First-principles data

ordered Sn0.125Si0.375Ge0.5 [Amm2], at 1 GPa | PET-MAD-S 1.6 (machine-learned potential) | atomic volume 22.8 Å³/atom
stannite Cu2HgGeS4 [I-42m] | r²SCAN | atomic volume 19.9 Å³/atom; vs observed: volume 19.84 Å³/atom (diffraction)
ordered W0.5Mo0.5O3 [P4cc], +2% biaxial strain in the (110) plane | PET-OMat-S (machine-learned potential) | atomic volume 14.7 Å³/atom
TlInBi2 [P4/mmm] | LDA | atomic volume 28.8 Å³/atom
Nb5Mn5Si6 [P31m], at 2 GPa | PBE | atomic volume 14.2 Å³/atom
Cd5Se4Te [I-4m2] | r²SCAN | atomic volume 30.1 Å³/atom
Cu2CoGa [Fm-3m] | PBEsol | atomic volume 11.6 Å³/atom
TiNb2N3 [P-3m1] | PET-OMat-S (machine-learned potential) | atomic volume 10.6 Å³/atom
CoPt2NiAl4 [Amm2], +1.5% biaxial strain in the (001) plane | PBEsol | atomic volume 13.2 Å³/atom
ordered Mg0.5Hg0.5Se [P-4m2] | PET-OMAD-S (machine-learned potential) | atomic volume 27.4 Å³/atom
Cs2SnBr3I3 [Fmm2], +2.25% biaxial strain in the (001) plane | PET-MAD-S 1.6+D3(BJ) (machine-learned potential) | atomic volume 40.0 Å³/atom
SnGeSe2 [Pmn21] | rVV10 | atomic volume 26.9 Å³/atom